Crystal, Space group, Theory, V/N [A^3/atom], observed
AgAsSe2, R-3m, DFT-r2SCAN, 21, volume = 22.54 Å³/atom (diffraction)
LiFeAs, Pnma, DFT-r2SCAN, 15, "LiFeAs (P4/nmm): volume = 14.94 Å³/atom (100 K, diffraction)"
Cs4Pb9, I4mm, DFT-r2SCAN, 48, -
Sr2ErRuO6 double perovskite, -, DFT-r2SCAN, 13, volume = 13.48 Å³/atom (diffraction)